Calculated properties

When MnP-type NiSi (Pnma) (+4.5% biaxial strain in the (001) plane) is calculated with DFT-r2SCAN, the theoretical energy band gap is 0.00 eV. Experiment gives unstrained NiSi (Pnma) a band gap of 0 eV (a metal, no gap).